When rhombohedral Ca₃Ni₈Pd [R-3m] is calculated with DFT (r2SCAN), the volume is 14.7 Å³ per atom.
When tetragonal YFePt₆ [P4/mmm] is calculated with DFT (r2SCAN), the volume is 16.0 Å³ per atom.
We ran DFT (r2SCAN) on tetragonal YCo₉Si₄ [I4/mcm] and found that its volume is 12.1 Å³ per atom.
We ran DFT (r2SCAN) on SrMg3Sn2 [C2/m] and found that its volume is 27.5 Å³ per atom.
When rhombohedral Ti₂Rh₂In₃ [R-3m] is calculated with DFT (r2SCAN), the volume is 18.2 Å³ per atom.
We ran r2SCAN+rVV10 on orthorhombic Tl₂PdICl₃ [Amm2] and found that its volume is 31.5 Å³ per atom.
We ran DFT (r2SCAN) on Ti6Fe7Al16 [Fm-3m] and found that its volume is 14.4 Å³ per atom.
When CaYPd [C2/m] is calculated with DFT (r2SCAN), the volume is 29.7 Å³ per atom.
We ran r2SCAN+rVV10 on C4H7N3O3 [P21/c] and found that its volume is 8.7 Å³ per atom. Measurements on it find a volume of 8.67 Å³/atom (293 K, diffraction).
When tetragonal YSc₂Ag₂ [P4/mbm] is calculated with DFT (r2SCAN), the volume is 22.9 Å³ per atom.
We ran r2SCAN+rVV10 on orthorhombic Tl₃AlBr₆ [Cmc2₁] and found that its volume is 36.6 Å³ per atom.
We ran r2SCAN+U on monoclinic V₆O₇F₅ [C2] and found that its volume is 10.7 Å³ per atom.
When monoclinic Rb₂AgF₆ [C2/m] is calculated with DFT (r2SCAN), the volume is 16.5 Å³ per atom.
When tetragonal Ti₅MnGa₂ [I4/mmm] is calculated with DFT (r2SCAN), the volume is 15.5 Å³ per atom.
We ran DFT (r2SCAN) on monoclinic NaPbVO₅ [C2/c] and found that its volume is 14.0 Å³ per atom.
We ran DFT (r2SCAN) on triclinic In₁₁Sb₃O₂₄ [P1] and found that its volume is 12.3 Å³ per atom.
When monoclinic C₁₈H₂₀ [P2₁/c] is calculated with r2SCAN+rVV10, the volume is 8.2 Å³ per atom. In the lab, it shows a volume of 8.62 Å³/atom (296 K, diffraction).
We ran DFT (r2SCAN) on tetragonal Ca₂Ag₃InAl₄ [P-4m2] and found that its volume is 21.3 Å³ per atom.
When orthorhombic Ca₂PuTe₃ [Immm] is calculated with r2SCAN+rVV10, the volume is 32.1 Å³ per atom.
When monoclinic K₂FeP₂O₆ [C2/m] is calculated with r2SCAN+U, the volume is 13.4 Å³ per atom.
We ran DFT (r2SCAN) on triclinic La₁₃Al₂ [P-1] and found that its volume is 34.5 Å³ per atom.
We ran DFT (r2SCAN) on cubic Rb₂NaCaF₆ [Fm-3m] and found that its volume is 17.3 Å³ per atom.
We ran r2SCAN+rVV10 on monoclinic TlCu₂PdBr₈ [P2/m] and found that its volume is 26.8 Å³ per atom.
When half-Heusler MnIrSb is calculated with DFT (r2SCAN), the volume is 19.1 Å³ per atom.